First-principles data

Experimentally, unstrained GaS (P63/mmc) has a volume of 21.57 Å³/atom (diffraction). CHGNet 0.3.0+D3(BJ) (machine-learned potential) predicts that gallium monosulfide (GaS) (P-6m2) (+1.5% biaxial strain in the (0001) plane) has a V/N of 21.1 A^3/atom.

LAK gives the potassium scandium titanium oxide KScTi2O6 (Amm2) (on the lattice of KScZr2O6) an average electron effective mass of 2.67 mₑ.

rev-vdW-DF2 predicts that Pb2Hg2S3Se (P3m1) (on the lattice of Pb2Cd2S3Se) has a calculated E_g (direct) of 0.332 eV.

MACE-MPA-0 (machine-learned potential) predicts that HgCdSeTe (P3m1) (on the lattice of HgZnSeTe) has a lowest zone-centre optic mode frequency (negative when imaginary) of 18.57 cm⁻¹.

LAK gives zirconium(IV) silicate (ZrSiO4) (F-43m) a lowest zone-centre optic mode frequency (negative when imaginary) of 38.84 cm⁻¹.

PET-MAD-S 1.6 (machine-learned potential) predicts that intermetallic Ir2Au2Ga3Al3 (Pm) (-0.8% uniaxial strain along [001]) has an elastic strain energy of 0.567 meV atom⁻¹ and a uniaxial stress (tension positive) of -1.363 GPa.

DFT (PBEsol) gives intermetallic RuCoPtRh (P4mm) a V/N of 13.1 A^3/atom.

Measurements on NiAs2 (Pnnm) find a volume of 16.29 Å³/atom (diffraction). DFT (r2SCAN) predicts that rammelsbergite (NiAs2) (Pnnm) has a V/N of 16.2 A^3/atom.